Computed values

1. Mo₃VB₄ (Amm2): DFT-r2SCAN magnetic moment per atom 0.0 μB/atom
2. GdSO₄F (P2₁/c): an estimate of Ce³⁺'s light (PBEsol ΔSCF and a learned potential's force constants, scaled to measurement) est. Ce(III) 5d-to-4f transition energy in emission 4.28 eV
3. lithium niobate-type MgGeO₃ (0001): DFT-r2SCAN E_surf 1.4 J m-2
4. wurtzite ZnS (101̄0) (P6₃mc): r2SCAN+rVV10 E_vac − E_CBM (semilocal DFT) 3.57 eV, semilocal ionization energy 6.35 eV [measured: ZnS (phase not stated): ionisation energy = 7.5 eV; ZnS (zincblende, F-43m): electron affinity = 3.9 eV]
5. BiScCa (I4/mmm), no spin: r2SCAN+rVV10 atomic volume 29 Å³/atom
6. half-Heusler ScPtSb (F-43m): DFT-HSE06 calculated bandgap energy 0.9 eV
7. CsAgSn3 (I4mm): r2SCAN+rVV10 proportion of the equilibrium crystal habit covered by {001} faces 8.8 %
8. Co₃Cu₃Te₂O₁₂ (110) (I2₁3): r2SCAN+U E_surf 1.1 J m-2
9. Ba2BiIrO6 (R-3): r2SCAN+rVV10 bulk elastic modulus 142 GPa
10. Er2CuSb4 (P-4m2), (001) surface: the study of adsorption in the RPA (on RPBE's orbitals and structures) ΔE_RPA(top − best non-top site) for CO -0.12 eV
11. β-Ca₂SiO₄ (101̄) (P2₁/c): r2SCAN+rVV10 (remark: about 1.2 eV less on a face of like energy) E_vac − E_CBM (semilocal DFT) 0.58 eV, semilocal ionization energy 6.24 eV
12. Y₂NICl₂ (C2/m): r2SCAN+rVV10 atomic volume 27 Å³/atom